Calculated properties

Q: What does DFT (PBE) give for barium metal-I?
A: The c$_{44}$ is 10.44 GPa, the ν (Hill average) is 0.230, the longitudinal sound velocity v$_l$ (polycrystalline) is 2.139 km s⁻¹, the aggregate shear-wave velocity V$_S$ is 1.268 km s⁻¹ and the Debye temperature derived from elastic moduli is 104.9 K.
In the lab, it shows a C44 of 9.5 GPa (300 K, inelastic neutron scattering), a Poisson's ratio of 0.28 (bcc, polycrystal, derived from measured elastic moduli), a longitudinal speed of sound of 2080 m/s (bcc, 293 K), a transverse speed of sound of 1160 m/s (295 K) and a Debye temperature of 110 K (approximate value).

Task: estimate the SevenNet-0 (machine-learned potential) result for In$_7$P$_5$As$_2$ (R3m).
Answer: V/N 27 Å^3/atom

Q: What does optB88-vdW give for ZrWGe$_4$ (P2) (under biaxial strain of +0.5% in the (001) plane)?
A: The DOS near E$_F$ (about ±0.4 eV) is 0.359 states/eV per atom.

Task: estimate the PBE+D2 result for Nb$_3$AsP$_2$ (Cm) (ordered Cm structure with 25% unlike-atom pairs).
Answer: DOS near E$_F$ (about ±0.4 eV) 0.294 states/eV per atom

Task: estimate the SevenNet-l3i5 (machine-learned potential) result for ordered InP$_{0.2}$As$_{0.8}$ (Cm).
Answer: modulus of rigidity (Hill average) 23.44 GPa and VRH Young's modulus 60.77 GPa

Task: estimate the HSE06@PBE result for ordered Hf$_{0.5}$Zr$_{0.5}$O$_2$ (P$\bar{4}$m2) (+1.5% biaxial strain in (001), no Poisson relaxation).
Answer: calculated minimum direct band gap 6.160 eV

Q: What does EAM (force field) give for Co$_3$Ni (P6$_3$/mmc)?
A: The relative energy E$_{rel}$ (reference: P2/m structure) is 53.22 meV per atom.

Task: estimate the r2SCAN meta-GGA result for half-Heusler NiFeSb (remark: not the ground state).
Answer: V/N 17 Å^3/atom

Q: What does rev-vdW-DF2 give for Ba2BiTaO6 (Pmm2) (remark: doubtful)?
A: The directionally averaged hole effective mass (harmonic mean) is 1.129 m0.

Task: estimate the DFT (PBEsol) result for theta-aluminium oxide (under biaxial strain of +3% in the (001) plane) (remark: doubtful).
Answer: elastic strain energy 19.97 meV per atom

Q: What does LDA (VWN) give for aluminum orthovanadate (Cmmm)?
A: The calculated minimum direct band gap is 0.155 eV.

Task: estimate the DFT (PBE) result for ordered CdS$_{0.75}$Se$_{0.25}$ (P$\bar{4}$3m) (uniaxial [110] strain of -2%).
Answer: crystallographic density D$_x$ 4.838 g/cm^3, average nearest-neighbor distance 2.581 Å, shortest Cd nearest-neighbour distance 2.570 Å, longest Cd–X distance (X = first-shell neighbor) 2.657 Å and average Poisson strain 0.687 %

Q: What does HSEsol give for Al$_2$PCl$_2$Br (P2/m)?
A: The calculated minimum direct band gap is 2.680 eV.

Task: estimate the DFT (PBE) result for HfSi$_3$C$_2$Ge$_2$ (P3m1).
Answer: formation energy per atom 0.1 eV per atom

Q: What does PBE+U give for Mg$_3$Mn$_3$B$_4$O$_{12}$ (R3)?
A: The cell length a is 8.361 Å and the c lattice constant is 12.55 Å.

Q: What does HSE06 hybrid DFT give for a free-standing 2D crystal of CdNiCl$_4$?
A: The total magnetic moment per atom is 0.3 μB per atom.

Task: estimate the EAM (force field) result for L12 Co$_3$Pt.
Answer: bulk elastic modulus 193 GPa

Task: estimate the DFT (PBE) result for a free-standing 2D crystal of ordered Hf$_{0.5}$Zr$_{0.5}$Se$_2$.
Answer: calculated bandgap energy 0.5 eV

Q: What does PBE+D3 give for demicheleite-(Br) (BiSBr) (Pnma) (-1.5% biaxial strain in the (100) plane)?
A: The calculated minimum direct band gap is 2.011 eV.
In the lab, BiSBr (Pnma) shows a smallest direct gap of 2.03 eV (film, photothermal deflection spectroscopy).

Q: What does SevenNet-l3i5 (machine-learned potential) give for Ca$_4$ZrO$_6$ (R$\bar{3}$c)?
A: The lowest zone-centre optic mode frequency (negative when imaginary) is 84.41 cm-1.

Task: estimate the PBE+D3(BJ) result for ordered W$_{0.5}$Mo$_{0.5}$S$_2$ (R3m).
Answer: conduction-band effective mass 0.61 m0

Task: estimate the HSE03 result for Zn$_3$InGaO$_6$ (R3m).
Answer: calculated minimum direct band gap 2.571 eV

Q: What does MACE-MPA-0 (machine-learned potential) give for Pd$_7$Al$_2$Ga$_2$ (P$\bar{6}$m2)?
A: The bulk elastic modulus is 130 GPa.

Q: What does GW (G0W0@PBE) give for Sc$_2$AlIn$_3$N$_6$ (P1)?
A: The calculated minimum direct band gap is 2.445 eV.

Q: What does SCAN give for LaYAl2O6 (I-42m)?
A: The conduction-band effective mass is 0.63 m0.

Q: What does DFT (PBE) give for wurtzite CdSe (P63mc)?
A: The V/N is 30 Å^3/atom.
When CdSe (P63mc) is measured, the volume is 28.05 Å³/atom (diffraction).

Q: What does DFT (PBEsol) give for YSc$_4$N$_5$ (C2/m) (under biaxial strain of -1% in the (001) plane)?
A: The V/N is 12 Å^3/atom.

Task: estimate the EAM (force field) result for W$_4$Mo$_3$ (Fmm2) (under biaxial strain of -1.5% in the (001) plane).
Answer: V/N 16 Å^3/atom

Task: estimate the DFT (PBEsol) result for indium(III) phosphate (P3$_1$21) (remark: doubtful).
Answer: directionally averaged hole effective mass (harmonic mean) 3.974 m0

Task: estimate the RPBE result for B2 YRh (remark: without LO-TO splitting).
Answer: maximum zone-center phonon frequency (no LO-TO splitting) 134 cm-1

Q: What does DFT (PBE) give for pyrochlore lanthanum dititanate (uniaxial [110] strain of -1.5%)?
A: The calculated minimum direct band gap is 2.785 eV.
As measured, unstrained La2Ti2O7 (P21) has an optical gap of 4.0 eV.

Task: estimate the DFT-LDA result for NiFe (Pm$\bar{3}$m) (2.5 GPa).
Answer: calculated bandgap energy 0.0 eV